Simulation summary

rSCAN gives AlCoMnTa in F-43m, cubic (+2.4% biaxial strain in the (110) plane) a calculated direct band gap of 0.325 eV. HSE06 predicts that As2Cd in I4122, tetragonal has a calculated direct band gap of 1.524 eV and a median optical transition energy of 3.894 eV. HSE06+D3(BJ) predicts that Br in C2/m, monoclinic has a calculated direct band gap of 1.676 eV. HSE06 gives Au2Na2S5Se in C2, monoclinic a calculated direct band gap of 2.689 eV. evGW0@r2SCAN gives O9Si4Sn in C2, monoclinic a calculated direct band gap of 5.661 eV. HSE06@PBE predicts that S3SeSn2 in P3m1, trigonal has a calculated direct band gap of 1.874 eV. HSE06 gives Al2BiIn8P8Sb in Pm, monoclinic a calculated direct band gap of 0.571 eV. PBEsol0 predicts that In2S8Zn5 in I-4m2, tetragonal (+1.6% uniaxial strain along [110]) has a calculated direct band gap of 3.138 eV. Experiment gives unstrained In2S8Zn5 (P3m1) a band gap of 2.88 eV (powder, diffuse reflectance). HSE06 predicts that AlLaO6ScY in R3, rhombohedral (-1.5% uniaxial strain along [11-20], other dimensions held) has a calculated direct band gap of 6.174 eV. TASK predicts that CaLa2O4 in Cmcm, orthorhombic has a calculated direct band gap of 4.103 eV. HISS+SOC predicts that BrCs2I5K4 in Amm2, orthorhombic (+1.8% shear strain between [001] and [010]) has a calculated direct band gap of 4.833 eV, a hole conductivity effective mass (directional harmonic mean) of 1.018 m_e, an E_strain of 0.080 meV per atom and a shear stress component of 0.051 GPa. HSE12 gives S5SeTi2Zr in Cm, monoclinic a calculated direct band gap of 1.724 eV.